DFT results

Calculations on inverse spinel NiFe₂O₄ in Imma, #74 with optB88-vdW (remark: the same as without the splitting, since it is a metal in optB88-vdW) yield a NAC-corrected ω_max at Γ of 608 cm-1.

Calculations on alpha-Ti₂O₃ with vdW-DF3-opt2 yield a calculated energy gap of 0.00 eV. Measurements on it find a band gap of 0.1 eV.

With PET-OMATPES (a learned potential that was trained on r²SCAN), at its own relaxed structure and not DFT's, we obtain for AlSb an average volume per atom of 29.5 Å³ per atom. Experiment gives AlSb (F-43m) a volume of 28.86 Å³/atom (diffraction).

With optB86b-vdW, we obtain for Nd₂Te₃ in Pnma, #62 a unit-cell parameter a of 12.298 Å, a cell length b of 4.400 Å and a cell parameter along the c axis of 11.891 Å. As measured, it has a = 12.186, b = 4.387, c = 11.869 Å (153 K, diffraction, on the paper's own axes).

Calculations on alpha-BaZn₂As₂ in Pnma, #62 with hybrid DFT (HSE06) yield a unit-cell parameter a of 10.077 Å, a cell length b of 4.260 Å and a cell parameter along the c axis of 10.905 Å. Experimentally, it has a = 10.01, b = 4.246, c = 10.91 Å (diffraction, on the paper's own axes).

With SCAN, we obtain for Mn2SiO4 in Pnma a bulk modulus B_0 of 132 GPa. Measurements on it find a bulk modulus of 129 GPa.

Calculations on ThCr2Si2-type BaPd₂As₂ with MS2 yield a unit-cell parameter a of 4.458 Å and a cell parameter along the c axis of 10.472 Å. In experiments on BaPd2As2 (I4/mmm), a = 4.489, c = 10.322 Å (ThCr2Si2-type tetragonal, single crystal, 300 K, powder X-ray diffraction).

Calculations on ScOs2 in P63/mmc with LAK yield a net magnetization of 0.08 μB/atom.

With r²SCAN0, we obtain for α-LiAlSi₂O₆ a formation energy from the elements of -3.10 eV atom⁻¹. Experimentally, LiAlSi2O6 (C2/c) has a formation enthalpy of -730.1 kcal/mol, or -3.166 eV/atom (α spodumene, 298 K).

Calculations on ZrSi2 in Cmcm with optB86b-vdW yield a formation energy from the elements of -0.68 eV atom⁻¹. As measured, it has a formation enthalpy of -159.4 kJ/mol (orthorhombic, 298 K).

Calculations on trippkeite (CuAs₂O₄) with LAK yield a unit-cell parameter a of 8.756 Å and a cell parameter along the c axis of 5.614 Å. In experiments on it, a = 8.59, c = 5.57 Å (trippkeite, single crystal, X-ray diffraction).

With DFT (PBEsol), we obtain for melilite-type Sr₂MgSi₂O₇ a calculated lowest direct bandgap of 4.80 eV.

Calculations on KEuSiS4 in P21 with DFT (PBE) yield a formation energy from the elements of -1.30 eV atom⁻¹.

Calculations on O'3-NaNiO₂ with vdW-DF2 yield a net magnetization of 0.25 μB/atom.

With rev-vdW-DF2, we obtain for L12 TiRh₃ a speed of sound for longitudinal waves of 6.34 km/s, a v_T of 3.58 km/s and a Debye characteristic temperature of 487 K. In experiments on it, the Debye temperature is 526 K (calorimetric).

With B3LYP, we obtain for YVO₄ in I4₁/amd, #141 an ε_∞ of 3.74.

Calculations on fergusonite SmNbO₄ with HSE06+D3 (remark: 4f levels left out) yield a calculated energy gap of 5.24 eV. In experiments on it, the band gap is 4.95 eV (monoclinic fergusonite, powder, UV-vis diffuse reflectance).

Calculations on Rb2CO3 in P21/c with DFT (r2SCAN) yield a unit-cell parameter a of 5.875 Å, a cell length b of 10.059 Å, a cell parameter along the c axis of 7.406 Å and a β of 98.25 deg.

Calculations on Re₂P in Pnma, #62 with rev-vdW-DF2 yield a unit-cell parameter a of 5.553 Å, a cell length b of 2.948 Å and a cell parameter along the c axis of 10.081 Å. When it is measured, a = 5.54, b = 2.939, c = 10.04 Å (diffraction, on the paper's own axes).

With DFT (r2SCAN), we obtain for wittichenite BiCu₃S₃ an average volume per atom of 19.2 Å³ per atom. Experimentally, it has a volume of 19.26 Å³/atom (diffraction).

With r²SCANh, we obtain for L12 ScAl₃ a formation energy from the elements of -0.49 eV atom⁻¹. Measurements on it find a formation enthalpy of -174 kJ/mol (L12 ordered cubic, 300 K).

Calculations on hexagonal perovskite Ba₅Nb₄O₁₅ with DFT (LDA) yield a unit-cell parameter a of 5.716 Å and a cell parameter along the c axis of 11.593 Å. Measurements on it find a = 5.788, c = 11.778 Å (5H).

With revPBE+D3, we obtain for Li₂GeO₃ in Cmc2₁, #36 a static dielectric constant of 6.6. Measurements on it find a static permittivity of 9.5.

With vdW-DF-cx, Reuss's bound, as under hydrostatic pressure, we obtain for BIBO (BiB₃O₆) a bulk modulus B_0 of 18 GPa. As measured, it has a bulk modulus of 38 GPa (high-pressure powder XRD).

With r²SCANh, we obtain for BaNd₂ZnO₅ in I4/mcm, #140 a formation energy from the elements of -3.06 eV atom⁻¹.

Calculations on CoBr₂ in P3̄m1, #164 with BLYP (remark: it relaxed far from the starting structure; of the electrons alone, at long wavelengths) yield a real part of the refractive index of 1.92 and a birefringence of 0.841.

Calculations on B2 ZrRu with SCAN yield a formation energy from the elements of -0.79 eV atom⁻¹. When ZrRu (Pm-3m) is measured, the formation enthalpy is -137 kJ/mol, or -0.712 eV/atom (calorimetry).

With DFT (r2SCAN), we obtain for Magnéli phase Ti₄O₇ a unit-cell parameter a of 5.593 Å, a cell length b of 6.924 Å, a cell parameter along the c axis of 7.112 Å, a unit-cell parameter α of 64.17 deg, a β of 71.09 deg and a unit-cell parameter γ of 74.89 deg. In experiments on it, a = 5.593 Å (X-ray diffraction, on the paper's own axes).

Calculations on CsYZnSe₃ in Cmcm, #63 with r²SCAN+rVV10 yield a formation energy from the elements of -1.67 eV atom⁻¹.

Calculations on bismuthinite (Bi₂S₃) with HSEsol yield a calculated energy gap of 1.97 eV. Experimentally, it has a band gap of 1.3 eV (direct).

With DFT (LDA), we obtain for LiGdF₄ in I4₁/a, #88 a static dielectric constant of 8.3.

Calculations on KCu4AsS4 in P21 (on the r2SCAN structure) with mBJ yield a calculated lowest direct bandgap of 1.63 eV.